{"compound": "2H-CaGe2", "system": "(10-10) slab, slab thickness = 6.9 Å", "method": "DFT (PBEsol)", "density of states within about 0.2 eV of the Fermi energy [states/eV per atom]": 0.375}
{"compound": "PtRu3O8", "space_group": "Cmmm, No. 65", "system": "N_O (site 2 of 3), with 12.5% nitrogen", "method": "TPSS", "remark": "doubtful: the average over energy may be far from the value at the Fermi level itself, and can even change the other way", "density of states within about 0.4 eV of the Fermi energy [states/eV per atom]": 0.527}
{"compound": "TiSiO4", "space_group": "Cmmm, No. 65", "method": "SCAN", "harmonic mean of the directional hole effective masses [mₑ]": 1.808}
{"compound": "antifluorite Li2Se", "space_group": "Fm-3m, No. 225", "method": "PET-MAD-S 1.6 (machine-learned potential)", "volume [A^3/atom]": 18, "experiment": "volume 18.05 Å³/atom (diffraction)"}
{"compound": "WNbSe3Te", "space_group": "P3m1, No. 156", "system": "W_Se (q = 0) (site 1 of 3), vs. pure elements, 24 atoms/cell", "method": "rVV10", "ΔE_f [eV]": 5.0}
{"compound": "Bi4SeTe5", "system": "sheet", "method": "DFT (PBE)", "electron affinity χ [eV]": 4.4}
{"compound": "Rh", "system": "(311) slab, slab thickness = 11.4 Å", "method": "DFT (PBEsol)", "mean nearest-neighbour distance [Å]": 2.612, "geometric slab thickness excluding atomic radii [Å]": 9.974, "closest atom–atom distance [Å]": 2.587}
{"compound": "zinc-blende AlP", "system": "(110) slab, slab thickness = 7.8 Å", "method": "DFT (PBE)", "electron affinity χ [eV]": 4.3}
{"compound": "Ag2Cd", "space_group": "Immm", "system": "(001) surface, 9.0 Å film", "method": "DFT (PBEsol)", "remark": "doubtful: it includes the strain energy of another functional's geometry", "specific surface energy [J/m2]": 1.1}
{"compound": "zinc-blende Si0.5Ge0.5", "system": "(110) slab, 21.8 Å thick hydrogen-passivated film", "method": "HSE06@PBE", "electron affinity χ [eV]": 3.4}
{"compound": "WHfO4", "space_group": "P21, No. 4", "method": "DFT (PBEsol)", "remark": "without LO-TO splitting", "highest-frequency Γ mode without LO–TO splitting [cm⁻¹]": 758}
{"compound": "Na4H3F", "space_group": "P4/mmm", "system": "(110) surface, 9.6 Å film", "method": "DFT (PBE)", "valence band maximum below the vacuum level [eV]": 4.3}
{"compound": "SnZrS4", "space_group": "Imma, No. 74", "system": "V_S (q = 0) (next to 1 Sn and 2 Zr), vs. pure elements, 24 atoms/cell", "method": "DFT (PBEsol)", "ΔE_f [eV]": 2.0}
{"compound": "orthorhombic BaI2", "space_group": "Pnma, No. 62", "system": "(001) slab, slab thickness = 21.7 Å", "method": "HSE06@PBE", "electron affinity χ [eV]": 2.0}
{"compound": "CoMgO2", "space_group": "Pc, No. 7", "system": "Mg_i (q = 0), vs. pure elements, 32 atoms/cell", "method": "r2SCAN meta-GGA", "remark": "doubtful: it includes the strain energy of another functional's geometry", "ΔE_f [eV]": 0.7}
{"compound": "ordered Sn0.5Ge0.5S", "space_group": "P21/m, No. 11", "method": "DFT-LDA", "harmonic mean of the directional hole effective masses [mₑ]": 0.467}
{"compound": "Cd2MgS2Se", "space_group": "P3m1, No. 156", "system": "P_S (site 4 of 4), with 25% phosphorus", "method": "DFT (PBE)", "computed maximum gap around the Fermi energy [eV]": 0.509, "computed energy of the lowest unoccupied state relative to the highest occupied state [eV]": 0.000}
{"compound": "Li3PS4", "space_group": "I-42m", "method": "DFT (PBE)", "volume [A^3/atom]": 20}
{"compound": "Al2ZnS4", "space_group": "Fd-3m, No. 227", "system": "F_i (q = 0), 28-atom supercell", "method": "DFT-LDA", "computed maximum gap around the Fermi energy [eV]": 2.197, "computed energy of the lowest unoccupied state relative to the highest occupied state [eV]": 0.000, "experiment": "undoped Al2ZnS4 (Fd-3m): band gap 3.5 eV (single crystal, 300 K, optical absorption edge)"}
{"compound": "AlGaScN3", "space_group": "P3m1, No. 156", "system": "V_Ga (q = 0), 24-atom supercell", "method": "DFT (PBE)", "remark": "doubtful: the moment doesn't fit the electron count, so bands are partly filled on this k-mesh", "net μ_spin per cell [μB]": 1.739, "highest spin moment of any atom [μB]": 0.192}
{"compound": "ordered Mg0.5Zn0.5O", "space_group": "Pmmn, No. 59", "method": "HSE06@PBE", "computed minimum direct band gap [eV]": 4.772, "experiment": "Mg0.5Zn0.5O (alloy, P63mc): band gap 4.5 eV (film)"}
{"compound": "CsKPtCl3Br3", "space_group": "R3m", "system": "(11-20) surface, 15.0 Å film", "method": "DFT (PBEsol)", "electron affinity χ [eV]": 5.0}
{"compound": "VO2", "system": "(100)-oriented film, about 11 Å thick, with selenium in place of the outermost oxygen", "method": "DFT (PBEsol)", "mean nearest-neighbour distance [Å]": 1.916, "thickness excluding van der Waals radii [Å]": 12.48, "substituent–host nearest-neighbor distance in the film [Å]": 2.421}
{"compound": "MnZn4Se5", "space_group": "R3m", "system": "(11-20) surface, 4.1 Å film", "method": "DFT (PBE)", "highest spin moment of any atom [μB]": 4.165}
{"compound": "ZrSn3S8", "space_group": "C2/m", "system": "sheet, 1 layer", "method": "revTPSS", "electron affinity χ [eV]": 5.8}
{"compound": "GeCrTe3", "system": "Sc_Cr in a sheet, 1/6 substitution", "method": "DFT (PBEsol)", "net μ_spin per cell [μB]": 15, "highest spin moment of any atom [μB]": 3.373}
{"compound": "Mg2CdZn3O6", "space_group": "P3m1", "system": "B-on-Zn substitution (site 1 of 3), 1/9 substitution", "method": "DFT (PBEsol)", "remark": "doubtful", "net μ_spin per cell [μB]": 0.122, "highest spin moment of any atom [μB]": 0.007}
{"compound": "BAl3N4", "space_group": "Cm", "method": "PET-OMAD-S (machine-learned potential)", "volume [A^3/atom]": 9}
{"compound": "Pb3SnSeS3", "space_group": "Pm-3m, No. 221", "method": "DFT (PBE)", "bulk modulus [GPa]": 51}
{"compound": "PdHfSi", "space_group": "Pnma, No. 62", "method": "DFT (PBE)", "a [Å]": 6.605, "unit cell dimension b [Å]": 3.883, "unit-cell edge length c [Å]": 7.607, "experiment": "a = 6.57, b = 3.874, c = 7.565 Å (diffraction, on the paper's own axes)"}
{"compound": "MnNiP", "space_group": "P-62m", "method": "AM05", "density of states within about 0.4 eV of the Fermi energy [states/eV per atom]": 0.661, "highest spin moment of any atom [μB]": 2.244}
{"compound": "ordered PbS0.5Se0.5", "space_group": "R-3m, No. 166", "method": "LAK", "remark": "doubtful: it includes the strain energy of another functional's geometry", "formation energy per atom [eV per atom]": -0.7}